{"compound": "ReMo3S8", "space_group": "Imm2", "method": "DFT (LDA)", "density of states within about 0.4 eV of the Fermi energy [states/eV per atom]": 0.233}
{"compound": "Hf₃Mo₃N₈Nb₂", "space_group": "Pm", "system": "uniaxial ε_[100] = +3%, ε⊥ = 0", "method": "rVV10", "density of states within about 0.4 eV of the Fermi energy [states/eV per atom]": 0.412}
{"compound": "CrHf₂N₃", "space_group": "C2/m", "system": "ordered C2/m structure", "method": "DFT-r2SCAN", "density of states within about 0.4 eV of the Fermi energy [states/eV per atom]": 0.430, "spin polarization near the Fermi level [%]": 14.20, "maximum site-projected spin moment [Bohr magnetons]": 2.249}
{"compound": "AlAu₂O₄Pb", "space_group": "P-6m2", "system": "(0001) plane strained biaxially by +3%", "method": "DFT-PBE", "density of states within about 0.4 eV of the Fermi energy [states/eV per atom]": 0.240, "strain energy per atom [meV/atom]": 9.600, "mean biaxial stress (tension positive) [GPa]": 3.652}
{"compound": "Hf₂NbO₈Zr", "space_group": "Pmm2", "method": "DFT (LDA)", "remark": "doubtful", "density of states within about 0.4 eV of the Fermi energy [states/eV per atom]": 0.259}
{"compound": "Co₃Pd", "space_group": "Imm2", "system": "spins antiparallel between neighbouring (100) planes", "method": "DFT-PBE", "density of states within about 0.4 eV of the Fermi energy [states/eV per atom]": 1.848, "maximum site-projected spin moment [Bohr magnetons]": 1.769, "ΔE vs. the FM-initialized calculation [meV per Co atom]": 253.2}
{"compound": "CaMgO₈Pt₆", "space_group": "Pm-3", "system": "(110) plane strained biaxially by +1%", "method": "DFT-PBE", "remark": "doubtful", "density of states within about 0.4 eV of the Fermi energy [states/eV per atom]": 0.224}
{"compound": "HfMn₆Sn₆", "space_group": "P6/mmm", "system": "spins antiparallel between neighbouring (0001) planes", "method": "DFT-PBE", "density of states within about 0.4 eV of the Fermi energy [states/eV per atom]": 0.683, "maximum site-projected spin moment [Bohr magnetons]": 2.458, "total energy relative to the ferromagnetically initialized calculation [meV per Mn atom]": 35.19, "observed": "HfMn6Sn6 (P6/mmm): ordered moment = 2.18 μB (powder, for Mn, 2 K, neutron diffraction)"}
{"compound": "PdSe₂", "space_group": "Pa-3", "system": "biaxially strained by +1.5% in the (110) plane, cell otherwise fixed", "method": "optB86b-vdW", "density of states within about 0.4 eV of the Fermi energy [states/eV per atom]": 0.593}
{"compound": "O₄RuTi", "space_group": "P2₁/c", "system": "external pressure of 5 GPa", "method": "rSCAN", "density of states within about 0.4 eV of the Fermi energy [states/eV per atom]": 0.631, "maximum site-projected spin moment [Bohr magnetons]": 0.014}
{"compound": "β-NiZn", "space_group": "Pm-3m", "method": "vdW-DF-cx", "remark": "doubtful: the average over energy may be far from the value at the Fermi level itself, and can even change the other way", "density of states within about 0.4 eV of the Fermi energy [states/eV per atom]": 0.469}
{"compound": "MoNbS₈W₂", "space_group": "Pmm2", "system": "(010) plane strained biaxially by -1%", "method": "GFN1-xTB (tight binding)", "density of states within about 0.4 eV of the Fermi energy [states/eV per atom]": 0.289, "strain energy per atom [meV/atom]": 1.955, "mean biaxial stress (tension positive) [GPa]": -2.042}